Computed values

tetragonal KScSn$_2$O$_6$ (potassium scandium tin oxide) (P4/mmm, no. 123) was studied in PBE (remark: doubtful), where its calculated band gap equals 1.36 eV.
tetragonal Fe$_2$SeTe (P4/nmm, no. 129) (+3% [110] uniaxial strain) was studied in revPBE, where its density of states within about 0.2 eV of the Fermi level equals 0.758 states/eV per atom, its spin polarisation near the Fermi level equals 20.88 % and its largest spin moment on one atom equals 2.088 μB.
tetragonal Ge$_5$HfN$_8$ (I$\bar{4}$, no. 82) was studied in PBE (remark: doubtful), where its hole mass (harmonic mean over directions) equals 1.003 m_e.
Within r²SCAN, monoclinic ZrPdNi$_2$Si$_4$ (zirconium palladium nickel silicide) (Pm, no. 6) ((001) biaxial strain, ε$_∥$ = +4.5%, ε$_⊥$ = 0) is found to have a density of states within about 0.4 eV of the Fermi level of 0.438 states/eV per atom, an energy relative to the unstrained cell of 53.53 meV/atom and a mean in-plane stress, positive in tension of 11.82 GPa.
monoclinic BiGePd$_2$ (Cm, no. 8) was studied in PW91, where its calculated band gap equals 0.00 eV.
cubic LiLu$_4$AlSe$_8$ (lithium lutetium aluminum selenide) (F$\bar{4}$3m, no. 216) (under biaxial strain of -1.2% in the (110) plane) was studied in PBEsol, where its volume equals 24.9 Å³/atom.
Within PBEsol, orthorhombic WVN$_2$ (tungsten vanadium nitride) (Imm2, no. 44) is found to have a density of 11.80 g/cm³, a mean distance to the nearest neighbour of 2.108 Å, a lattice constant a of 2.801 Å, a lattice constant b of 5.469 Å, a lattice constant c of 4.829 Å and a mean distance from the W site to its 6 nearest neighbours of 2.115 Å.
Within PBEsol, rhombohedral HgZnTe$_2$ (mercury zinc telluride) (R3m, no. 160) is found to have a volume of 31.0 Å³/atom.
monoclinic In3TeSeS (Cm) (P = 1.5 GPa) was studied in r²SCAN+D3(BJ), where its longest distance from In to its first shell of neighbours equals 2.814 Å and its change in volume equals -5.863 %.
Within MACE-MPA-0 (machine-learned potential), orthorhombic BaCaHf$_2$O$_6$ (barium calcium hafnium oxide) (Pmm2, no. 25) is found to have a shear modulus (Hill average) of 72.28 GPa, a Young's modulus (Hill average) of 185.7 GPa, a Poisson's ratio (Hill average) of 0.285, a longitudinal speed of sound in a polycrystal of 5.764 km/s, a transverse speed of sound in a polycrystal of 3.162 km/s and an elastic Debye temperature of 430.6 K.
Pd3Nb2Se8 (Pbam) was studied in r²SCAN (remark: doubtful), where its hole mass (harmonic mean over directions) equals 0.739 m_e.
trigonal CGe$_2$Si$_2$Zr (P3m1, no. 156) was studied in r²SCAN, where its density of states within about 0.2 eV of the Fermi level equals 0.426 states/eV per atom.
Within PBE, rutile CoF$_2$ is found to have a transverse speed of sound in a polycrystal of 2.708 km/s and an elastic Debye temperature of 396.7 K. In the lab, CoF2 (P42/mnm) shows a transverse speed of sound of 2.866 km/s (rutile, 298 K, isotropic Hill average from single-crystal elastic constants, ultrasonic pulse) and a Debye temperature of 428 K (from elastic constants).
An ultrathin sheet of WS$_2$ (tungsten sulfide) was studied in PBEsol, where its ionization energy equals 5.74 eV.
Ga2AlP2Sb (P3m1) was studied in SevenNet-0 (machine-learned potential), where its lowest optical phonon at the zone centre (negative if imaginary) equals 53.05 cm⁻¹.
monoclinic Ge$_6$Si$_5$Sn (Cm, no. 8) (+0.5% [010] uniaxial strain) was studied in MACE-MPA-0 (machine-learned potential), where its energy relative to the unstrained cell equals 0.162 meV/atom and its uniaxial stress, positive in tension equals 0.459 GPa.
Within PBE, monoclinic CdSnO$_3$ (cadmium tin oxide) (C2/m, no. 12) (under biaxial strain of +2% in the (001) plane) is found to have a calculated smallest direct gap of 0.464 eV. When unstrained CdSnO3 (Pnma) is measured, the optical gap is 3.0 eV (at an unstated temperature).
Ti8Si5Ge3 (Pm) was studied in MACE-MPA-0 (machine-learned potential), where its lowest optical phonon at the zone centre (negative if imaginary) equals 83.19 cm⁻¹.
Within PBEsol, CrTaTe4 (Cmmm) is found to have a net moment of 0.45 μB/atom.
Within MACE-MPA-0 (machine-learned potential), rhombohedral BiGeS$_4$Sb (R3m, no. 160) (remark: doubtful: it includes the strain energy of another functional's geometry) is found to have an energy of formation of -0.22 eV/atom.
Within PBEsol, hexagonal ZrN (zirconium nitride) (P6$_3$/mmc, no. 194) (under biaxial strain of -1.5% in the (0001) plane) is found to have a volume of 11.5 Å³/atom. Measurements on unstrained ZrN (Fm-3m) find a volume of 11.99 Å³/atom (diffraction).
Within r²SCAN+D3(BJ), orthorhombic Nb$_2$WMoS$_8$ (niobium tungsten molybdenum sulfide) (Pmm2, no. 25) (under biaxial strain of +2% in the (010) plane) is found to have a calculated band gap of 0.00 eV.
Within PET-MAD-S 1.6 (machine-learned potential), trigonal HfTiNbN$_3$ (hafnium titanium niobium nitride) (P3m1, no. 156) (under biaxial strain of -1.6% in the (0001) plane) is found to have an energy relative to the unstrained cell of 5.419 meV/atom and a mean in-plane stress, positive in tension of -5.123 GPa.
triclinic Mo-Mn-Al compound Mo$_3$Mn$_2$Al$_6$ (P$\bar{1}$, no. 2) was studied in PBE, where its energy of formation equals -0.14 eV/atom.
Within PBE+U, orthorhombic Mn$_7$Fe$_4$CuO$_{16}$ (manganese iron copper oxide) (C222, no. 21) is found to have a largest spin moment on one atom of 4.530 μB.
Within WC, tetragonal OPtS (P4/nmm, no. 129) (at the lattice parameters of ZrOS) is found to have a density of states within about 0.2 eV of the Fermi level of 0.622 states/eV per atom.
Within PBEsol, SnSiGe2 (P3m1) is found to have a volume of 24.8 Å³/atom.
Within SCAN, orthorhombic TaCrN$_2$ (tantalum chromium nitride) (Imm2, no. 44) (at the lattice parameters of TaNbN$_2$) is found to have a density of states within about 0.2 eV of the Fermi level of 0.353 states/eV per atom, a mean Fermi velocity of 2.435 10⁵ m/s, a spin polarisation near the Fermi level of 66.46 % and a largest spin moment on one atom of 1.790 μB.
tetragonal La$_2$ScAlO$_6$ (lanthanum scandium aluminum oxide) (P4/mmm, no. 123) was studied in PBEsol, where its energy of formation equals -3.39 eV/atom.
Within PET-OMat-S (machine-learned potential), trigonal HgMg$_3$S$_2$Te$_2$ (P3m1, no. 156) is found to have an elastic constant C44 of 10.95 GPa.
An ultrathin sheet of MoSSe (+2% equibiaxial in-plane strain) was studied in HSE06@PBE, where its calculated band gap equals 1.62 eV.
Within r²SCAN, NiAs-type MnSb (P63/mmc) is found to have a net moment of 1.76 μB/atom. In experiments on it, the saturation moment per atom is 1.76 μB (0 K).